Simulation summary

orthorhombic Y3InO6 (space group Pnnm) / HSE / calculated band gap: 4.20 eV [experiment: Y1.5In0.5O3 (alloy, Ia-3): band gap 4.7 eV (film, UV-vis transmission)]
orthorhombic Tb2Te3 (space group Fddd) / HSE (remark: 4f levels left out) / calculated band gap: 1.18 eV
trigonal GeSb4Se7 (space group P-3m1) / HSE06+D3 (remark: without spin-orbit coupling) / calculated band gap: 0.11 eV
BiMoO4 (space group Pna21) / HSE / calculated band gap: 1.25 eV
cubic CdIn5O8 (space group F-43m) / r²SCAN / calculated band gap: 0.00 eV
triclinic SrNi2(PO4)2 (space group P-1) / r2SCAN+U / calculated band gap: 3.70 eV
monoclinic Ag2In2GeS6 (space group Cc) / HSE / calculated band gap: 2.02 eV [experiment: optical gap 2.0 eV (single crystal, 200 K)]
α-quartz GeO2 (space group P3121) / HSE / calculated band gap: 5.48 eV [experiment: band gap 6.6 eV (hexagonal, quartz type)]